First-principles data

ordered WS0.5Se1.5, 2D form, uniaxial ΔL/L_0 = -0.8% along the in-plane direction orthogonal to a shortest lattice vector by DFT-PBEsol (remark: doubtful) → ionization energy 5.42 eV
trigonal WMoS2Se2 (P3m1), uniaxial [11-20] strain of -1% by GW (G₀W₀@PBEsol) → calculated band gap 1.14 eV; vs lab value: WMoS2Se2 (alloy, P63/mmc): optical gap 1.74 eV (nanostructure, UV-Vis absorbance)
orthorhombic sodium niobium oxide (Amm2) by HSE06@PBE → calculated band gap 3.92 eV; vs lab value: NaNbO3 (Pbcm): band gap 3.4 eV (approximate typical value)
orthorhombic NaAs (P2_12_12_1), at 3 gigapascals by DFT-PBEsol → lattice constant a 5.760 Å, lattice constant b 5.968 Å, lattice constant c 10.14 Å, density 3.734 g/cm³, mean distance to the nearest neighbour 2.636 Å
Ba2PbSnO6 (P4/mmm) by MACE-MPA-0 (machine-learned potential) → lowest optical phonon at the zone centre (negative if imaginary) -69.35 cm⁻¹
orthorhombic Ir2NiCuAl8 (C222) by DFT-PBEsol → calculated band gap 0.00 eV
orthorhombic Ta2VC3 (Immm) by RPBE → density of states within about 0.2 eV of the Fermi level 0.427 states/eV per atom
tetragonal Fe2CoPt2 (I4mm) by PET-OMat-S (machine-learned potential) → bulk modulus 191 GPa